First-principles data

KCa4Sb3 (P4/mmm) | DFT-LDA | calculated band gap: 0.20 eV
Heusler Co2FeIn (Fm-3m) | v2-sregTM | calculated band gap: 0.00 eV
HgZn2CdSSe3 (Cm), (001)-plane biaxial strain: +1.5%, cell clamped out of plane | AM05 | calculated band gap: 0.48 eV
NbVMo4 (Cmmm) | HISS | calculated band gap: 0.00 eV
Sr4Ag (Pm-3m) | HSE06 hybrid DFT | calculated band gap: 0.00 eV
YGaAl2N4 (Pmm2), uniaxial strain ∥ [010]: +3.6% | HSE06 hybrid DFT | calculated band gap: 3.25 eV
InGa2BP4 (R3m), +0.5% biaxial strain parallel to (0001) | DFT-LDA (remark: doubtful: the gap is so narrow that the bands may be crossed or inverted) | calculated band gap: 0.09 eV
ScBiO3 (Cc), -1.5% biaxial strain parallel to (001) | PBE0 | calculated band gap: 4.69 eV
Pd5In2Cu (I4/mmm) | HSE12 | calculated band gap: 0.00 eV
TiTaGaC (P-3m1) | PBEsol+SOC | calculated band gap: 0.00 eV
TiNbMoCu5 (P4/mmm) | HSE06 hybrid DFT | calculated band gap: 0.00 eV
MgSe (R3m) | HSE06 hybrid DFT | calculated band gap: 3.61 eV [observed: MgSe (zinc blende, F-43m): band gap = 4.05 eV (300 K)]
Na2LaBiTeS3 (Pm), +0.5% uniaxial strain along [001] | HSE06 hybrid DFT | calculated band gap: 2.46 eV
K2Li4PSb (Pmm2) | QSGW | calculated band gap: 2.13 eV
In4P2BiSb (P-4m2) | MS0 | calculated band gap: 0.00 eV
AlNbPt2 (P4/mmm) | HSE06 hybrid DFT | calculated band gap: 0.00 eV
ordered W0.5Mo0.5Se2 (R3m) | DD-RSH-CAM | calculated band gap: 1.43 eV [observed: W0.5Mo0.5Se2 (monolayer, P63/mmc): optical gap = 1.65 eV (monolayer, 12 K, photoluminescence)]
Pd9Ag2Au (P-3m1) | HSE06 hybrid DFT | calculated band gap: 0.00 eV
Cu2InGaS4 (I-4) | MS0 | calculated band gap: 0.73 eV
rhombohedral graphite (C) (R-3m), at a pressure of 4.5 GPa | rev-vdW-DF2 | calculated band gap: 0.00 eV [observed: C (diamond, Fd-3m) at ambient pressure: band gap = 5.5 eV (300 K)]
SnSiGe2 (Pm), +2% uniaxial strain along [010], other dimensions held | r2SCAN meta-GGA | calculated band gap: 0.00 eV
CuAgGa2S2Se2 (P1) | mBJ | calculated band gap: 1.36 eV
MnTe (Cmc21) | AM05+U | calculated band gap: 2.12 eV [observed: MnTe (P63/mmc): band gap = 1.3 eV (roughly, an indirect gap, at liquid-helium temperature, on a bulk sample)]
ordered Hf0.5Zr0.5O2 (I-4m2) | DFT-LDA | calculated band gap: 3.96 eV